{"formula": "cubic RhMn2Ti", "sg": "Fm-3m, No. 225", "xc": "r²SCAN", "computed band gap [eV]": 0.00}
{"formula": "tetragonal CdBiO2Br", "sg": "I4mm, No. 107", "xc": "HSE06", "computed band gap [eV]": 2.64, "expt.": "CdBiO2Br (alloy, I4/mmm): band gap 2.76 eV (nanostructure, diffuse reflectance)"}